{"formula": "GaVO4 (gallium vanadate)", "sg": "C2221, No. 20", "xc": "r2SCAN+U", "volume per atom [Å3/atom]": 18}
{"formula": "Zr7TiNi8BAs7", "sg": "Pm", "xc": "PBEsol", "volume per atom [Å3/atom]": 14}
{"formula": "Zr5Ge4", "sg": "P41212, No. 92", "xc": "r2SCAN", "volume per atom [Å3/atom]": 19}
{"formula": "Hf2Cu2Ga3", "sg": "Cmcm, No. 63", "xc": "r2SCAN", "volume per atom [Å3/atom]": 16}
{"formula": "La3MoO7", "sg": "P212121, No. 19", "xc": "r2SCAN+U", "volume per atom [Å3/atom]": 15}
{"formula": "ScZrN2", "sg": "I41/amd, No. 141", "xc": "r2SCAN", "volume per atom [Å3/atom]": 12}
{"formula": "ZrTa3S2", "sg": "P4/nmm, No. 129", "case": "NM calculation", "xc": "vdW-DF3-opt2", "volume per atom [Å3/atom]": 17}
{"formula": "Ag14Sb12O37", "sg": "R3, No. 146", "xc": "LDA", "volume per atom [Å3/atom]": 13}
{"formula": "Y13N15", "sg": "P4/nmm, No. 129", "xc": "r2SCAN", "volume per atom [Å3/atom]": 15}
{"formula": "Y3Pt4", "sg": "R-3, No. 148", "xc": "r2SCAN", "volume per atom [Å3/atom]": 20}
{"formula": "LaCu5Sn", "sg": "Pnma, No. 62", "xc": "r2SCAN", "volume per atom [Å3/atom]": 16}
{"formula": "ordered inverse spinel magnesium gallate", "sg": "P4122, No. 91", "xc": "r2SCANh", "volume per atom [Å3/atom]": 10}
{"formula": "rock-salt thorium monocarbide", "sg": "Fm-3m, No. 225", "xc": "PBEsol", "volume per atom [Å3/atom]": 19}
{"formula": "Li4Mg2Mn2Sc3AlO12", "sg": "P2, No. 3", "xc": "r2SCAN+U", "volume per atom [Å3/atom]": 10}
{"formula": "Hf2TlSi2Sb2", "sg": "I4/mmm", "xc": "r2SCAN", "volume per atom [Å3/atom]": 23}
{"formula": "Cs4AsF3", "sg": "Cmcm, No. 63", "xc": "r2SCAN+rVV10", "volume per atom [Å3/atom]": 29}
{"formula": "AlB", "sg": "Cmcm, No. 63", "xc": "r2SCAN", "volume per atom [Å3/atom]": 10}
{"formula": "Ac2CdO4", "sg": "Pbca, No. 61", "xc": "r2SCAN", "volume per atom [Å3/atom]": 18}
{"formula": "Cs3C8", "sg": "P-6m2, No. 187", "xc": "r2SCAN+rVV10", "volume per atom [Å3/atom]": 30}
{"formula": "PbCe2ThGe4O16", "sg": "P1, No. 1", "xc": "r2SCAN", "volume per atom [Å3/atom]": 13}
{"formula": "YCuMg3S5", "sg": "Pnnm, No. 58", "xc": "r2SCAN", "volume per atom [Å3/atom]": 18}
{"formula": "Cd27Te19Se8", "sg": "F-43m, No. 216", "xc": "r2SCAN+rVV10", "volume per atom [Å3/atom]": 33}
{"formula": "La2Rh2In", "sg": "P4/mbm", "xc": "r2SCAN", "volume per atom [Å3/atom]": 23}
{"formula": "Cd2Al2C", "sg": "R-3m, No. 166", "xc": "r2SCAN", "volume per atom [Å3/atom]": 16}
{"formula": "Ba2AgIn3", "sg": "Cm", "xc": "r2SCAN", "volume per atom [Å3/atom]": 32}
{"formula": "anorpiment (arsenic trisulfide)", "xc": "r2SCAN+rVV10", "volume per atom [Å3/atom]": 25, "expt.": "volume = 24.42 Å³/atom (diffraction)"}
{"formula": "YAu3", "sg": "Cmcm", "xc": "r2SCAN", "volume per atom [Å3/atom]": 21}
{"formula": "NaLi2Sr2GaAs2Te2", "sg": "P21/c", "xc": "r2SCAN+rVV10", "volume per atom [Å3/atom]": 27}
{"formula": "Ni25RhPd5AuGe30BAs", "sg": "Pm", "xc": "r2SCAN", "volume per atom [Å3/atom]": 14}
{"formula": "RbCaAl3Si5O16", "sg": "P3, No. 143", "xc": "r2SCAN+rVV10", "volume per atom [Å3/atom]": 14}
{"formula": "Al2Ge5O13", "sg": "P-1, No. 2", "xc": "r2SCAN+rVV10", "volume per atom [Å3/atom]": 9}
{"formula": "CuAl2Si4O12", "sg": "P-1, No. 2", "xc": "r2SCAN+U+rVV10", "volume per atom [Å3/atom]": 11}